First-principles data

| crystal | space group | system | theory | remark | computed bandgap energy [eV] | measured |
|---|---|---|---|---|---|---|
| germanium(II) selenide (GeSe) | Pnma | in the GeS lattice | rSCAN | - | 0.2 | unstrained GeSe (Pnma): band gap 1.08 eV (indirect) |
| Hf3 O8 Zr1 | P1 | - | B3LYP | - | 5.8 | - |
| stishovite (silicon(IV) oxide) | - | applied [001]–[100] shear of +2.4% | r2SCAN | - | 5.7 | unstrained SiO2 (P42/mnm): optical gap 8.75 eV (single crystal, 290 K, optical absorption threshold) |
| Al2In2BiAs2Sb | Pmm2 | -3% uniaxial strain along [010] | r2SCAN | - | 0.0 | - |
| NaAuSe | P4/nmm | - | PBEsol0 | doubtful: the run may have ended in a false, metastable or unconverged electronic or spin state | 0.6 | - |
| 14H-carborundum | P3m1 | (101̄0) in-plane biaxial strain of +1% | GLLB-SC | - | 2.9 | unstrained SiC (3C): band gap 2.3 eV (indirect; same value listed for 0 K and room temperature) |
| scandium orthoaluminate (ScAlO₃) | R32 | pressurized to 8 GPa | revPBE | - | 4.4 | - |
| C8 Pb1 Si7 | P3m1 | uniaxial [0001] strain of +0.75% | LDA | doubtful: the gap is so narrow that the bands may be crossed or inverted | 0.1 | - |
| γ-sodium ferrite | - | P212121 before optimization | HSE06 | not the ground state | 3.0 | - |
| Al2Ga2P2AsSb | Cm | -0.5% biaxial strain in the (100) plane | HSE06@PBE | - | 1.3 | - |
| Ge1 Si3 | Pm | (001) in-plane biaxial strain of -1.5% | PW91 | - | 0.4 | - |
| Al1 Cu1 Pt2 | P3m1 | pressurized to 10 GPa | PBEsol | - | 0.0 | - |
| Al2 N1 P1 | R3m | - | LAK | - | 0.1 | - |
| Ti2N2O | Imm2 | on the lattice of Ge2N2O | PBE+U | - | 1.9 | - |
| W3MoS7Te | - | sheet, +1.2% biaxial strain in its plane | GFN1-xTB (tight binding) | - | 1.7 | - |
| As1 In2 P1 | P3m1 | - | PBE0 | - | 1.4 | - |
| Hf1 Mg2 O6 Ti1 | Fm3̄m | - | r2SCAN | - | 1.9 | - |
| GaZr | P-6m2 | on the lattice of HfZr | PBE | - | 0.0 | - |
| strontium hafnium oxide (SrHfO₃) | P4mm | pressurized to 10 GPa | r2SCAN | - | 4.4 | SrHfO3 (cubic perovskite, Pm-3m) at ambient pressure: band gap 6.1 eV |
| wurtzite aluminium antimonide | P6₃mc | applied [112̄0]–[0001] shear of +1.5% | HSE06@PBE | - | 1.5 | unstrained AlSb (phase not stated): band gap 1.6 eV (indirect, approximate absorption edge, optical absorption) |
| Bi2Te3 | - | sheet | GLLB-SC | - | 1.8 | - |
| PbNb2O6 | R3 | +1% biaxial strain in the (0001) plane | HSE06@PBE | - | 4.5 | - |
| Hg2ZnTe3 | C2 | +2% biaxial strain in the (001) plane, other dimensions held | GLLB-SC | - | 1.4 | - |
| elemental sodium (Na) | Im3̄m | pressurized to 4 GPa | WC | - | 0.0 | Na (bcc, Im-3m) at ambient pressure: band gap 0 eV (a metal, no gap) |
| CsCl | Pm-3m | on the lattice of CsBr | HSE06@PBE | - | 5.9 | unstrained CsCl (Pm-3m): band gap 8.0 eV |
| Nb1 S8 Sb2 Ta1 | - | sheet | HSE06 | doubtful: the step to a band edge, which was taken from another method's bands, may not hold here | 0.0 | - |
| Al3 Cu1 Hf2 | Cm | - | PBE | - | 0.0 | - |
| aluminium arsenide (AlAs) | Fm3̄m | in the SnAs lattice | PBE | - | 0.0 | unstrained AlAs (F-43m): band gap 2.16 eV (298 K) |
| LaYCu2Sb4 | P4mm | +2.4% uniaxial strain along [100] | PBEsol | - | 0.0 | - |
| O6 Sr2 Ti1 Zr1 | P4/mmm | - | PBEsol | - | 2.3 | - |
| Mg3ZnO4 | Pm-3m | - | GW (G₀W₀@PBE) | - | 4.5 | - |
| Ge1 Si4 Sn1 | C222 | - | LDA | - | 0.3 | - |